Computed values

compound; symmetry; case; measured; functional; remark; result
In3Ni2(0001) surface; P-3m1; 10.5 Å thick film; -; LDA; -; D(E) averaged from about 0.2 eV below to about 0.2 eV above EF 0.469 states/eV per atom
2H-GaSb; -; -; GaSb (P63mc): band gap 0.84 eV (nanostructure, monochromated valence EELS onset); PBEsol; doubtful: the gap is so narrow that the bands may be crossed or inverted; calculated min. direct gap 0.021 eV
MnAs(100) surface; Pnma; 8.1 Å thick film; -; PBEsol; -; "D(E) averaged from about 0.2 eV below to about 0.2 eV above EF 0.610 states/eV per atom; spin polarization around the Fermi energy -19.13 %; largest single-site spin moment (m_max) 3.078 μB"
YSc3Al2N6; C2; -; -; PBE; doubtful: the cell and its end members may not have kept one structure; alloy formation enthalpy from the Immm parent compounds Sc2AlN3 and Y2AlN3 24.56 meV atom⁻¹